First-principles data

Calculations on α-HgS with DFT-HSE06 yield a calculated energy gap of 2.21 eV. Measurements on it find a band gap of 2.1 eV (red form).
Calculations on hexagonal Cs2AlH3 (space group P63mc, No. 186) with HSEsol yield a calculated energy gap of 2.13 eV.
Calculations on CsCuF6 (space group R-3) with DFT-HSE06 yield a calculated energy gap of 2.89 eV.
Calculations on tetragonal BaAcTeF3 (space group P4/nmm, No. 129) with DFT-HSE06 yield a calculated energy gap of 1.90 eV.
Calculations on cubic RhAsS (space group P213, No. 198) with DFT-HSE06 yield a calculated energy gap of 1.96 eV. As measured, RhAsS (phase not stated) has a band gap of 1.2 eV.
With DFT-HSE06, we obtain for tetragonal K2BaTiS4 (space group I-42m, No. 121) a calculated energy gap of 2.95 eV.
Calculations on monoclinic AcGeO2N (space group P21, No. 4) with DFT-HSE06 yield a calculated energy gap of 4.22 eV.
With r2SCAN+rVV10, we obtain for orthorhombic TaVO4 (space group P21212, No. 18) a calculated energy gap of 0.26 eV.
With HSEsol, we obtain for Na3PSe4 (space group P-43m) a calculated energy gap of 3.58 eV.
With DFT-HSE06, we obtain for cubic Li2BaSrH6 (space group Fm-3m, No. 225) a calculated energy gap of 3.06 eV.
With GW (G0W0@HSE06), we obtain for monoclinic KN(NH2) (space group C2/m, No. 12) (start: HSE06) a calculated energy gap of 6.02 eV.
With DD-r2SCANH with spin-orbit coupling, we obtain for Li3PaSe4 (space group P2/c) a calculated energy gap of 2.33 eV.
Calculations on tetragonal Ba2ThSe6 (space group I41/amd, No. 141) (no spin) with r2SCAN+rVV10 yield a calculated energy gap of 0.48 eV.
Calculations on BiMn7O12 (space group Im-3) with DFT-r2SCAN yield a calculated energy gap of 0.00 eV.
With DFT-PBE, we obtain for rhombohedral Li4BeN2 (space group R-3m, No. 166) a calculated energy gap of 2.02 eV.
With HSE06+D3, we obtain for hexagonal Hg3AsSe4Br (space group P63mc, No. 186) a calculated energy gap of 1.82 eV. Experimentally, it has a band gap of 2.1 eV (optical absorption).